First-principles data

Formula & Space group & Case & Method & Volume [Å³ per atom] & observed \\
\hline
infinite-layer SrCuO2 & P4/mmm, No. 123 & - & r2SCAN+U+rVV10 & 13.1 & - \\
Ta5B3 & P2/m, No. 10 & - & r²SCAN & 13.0 & - \\
TiW3N4 & C2, No. 5 & - & r²SCAN & 10.0 & - \\
Ni3CuGe3Si & Pm & - & r2SCAN+rVV10 & 13.2 & - \\
AgMg2(PO4)2 & P21/c & - & r²SCAN & 11.6 & - \\
Sc4MgSi2 & C2/m, No. 12 & - & r²SCAN & 21.2 & - \\
Tm2S3 & P-62m, No. 189 & - & r²SCAN & 29.0 & Tm2S3 (R-3c): volume 24.11 Å³/atom (diffraction) \\
Ti3OsIr & C2/m, No. 12 & - & GGA-PBEsol & 14.6 & - \\
Ir2OS3 & P1, No. 1 & - & r2SCAN+rVV10 & 14.9 & - \\
Ba2Sr6Ti5Re3O24 & C2/m & - & r2SCAN+U & 12.4 & - \\
Ni2SnRuO6 & P21/m & - & r2SCAN+U+rVV10 & 10.5 & - \\
CuGaO & P21/m & - & r²SCAN & 11.4 & - \\
Ba2GaO3 & Pc, No. 7 & - & r²SCAN & 20.1 & - \\
Y10TiB16O3 & P-3m1, No. 164 & - & GGA-PBEsol & 11.8 & - \\
CaCu2(BO3)2 & I-42m & - & r2SCAN+U & 11.4 & - \\
MnTaN2 & Cm, No. 8 & - & r²SCAN & 10.3 & - \\
Mn(SH)Br & P3m1, No. 156 & - & r2SCAN+rVV10 & 19.7 & - \\
Hf2TiO5 & P21/c, No. 14 & - & r2SCAN+U & 12.1 & - \\
SrNb2 & I4/mmm, No. 139 & - & r²SCAN & 29.9 & - \\
Y2Ni2O5 & Pna21, No. 33 & - & r2SCAN+U & 13.0 & - \\
TcAu2Tl5 & P-1, No. 2 & - & r²SCAN & 26.1 & - \\
Hg3Sb2Se3 & R3m, No. 160 & - & r2SCAN+D4 & 29.4 & - \\
Sr2CoSe4 & P21/c & - & r²SCAN & 25.8 & - \\
TaMoO & Cmc21 & - & r²SCAN & 13.9 & - \\
LiSc4AlSe8 & F-43m & - & r²SCAN & 23.9 & - \\
Ca4HfAs4 & C2/m, No. 12 & - & r²SCAN & 25.7 & - \\
Y2Mn2O5 & Pnma, No. 62 & - & r2SCAN+U & 13.3 & - \\
CoTa2S6 & Pm, No. 6 & - & r2SCAN+rVV10 & 18.8 & - \\
GeAs & I4mm, No. 107 & ISPIN = 1 & r2SCAN+rVV10 & 20.1 & - \\
MnPt2AsF3 & Pc & - & r2SCAN+rVV10 & 14.8 & - \\
RhVO4 & P2/c, No. 13 & - & r²SCAN & 9.9 & - \\
ScNi2Pd4 & P21/m, No. 11 & - & r²SCAN & 14.2 & - \\